FeGeO3 (C2/c): theory against experiment

Volume
- measured: 11.41 Å³/atom (diffraction)
- measured: 11.36 Å³/atom (diffraction)
- calculated, r²SCAN+U: 12.37 Å³/atom
- calculated, GGA-PBE: 12.22 Å³/atom